Calculated properties

- monoclinic K$_{2}$AgIn$_{3}$Se$_{6}$ in C2/c: PBE lattice parameter along the a axis 11.916 Å, lattice parameter b 11.900 Å, c-axis length 21.767 Å, crystallographic angle β 98.23 deg
- haydeeite (Cu$_{3}$Mg(OH)$_{6}$Cl$_{2}$): LAK lattice parameter along the a axis 6.296 Å, c-axis length 5.824 Å [measured: a = 6.273, c = 5.747 Å (293 K, diffraction)]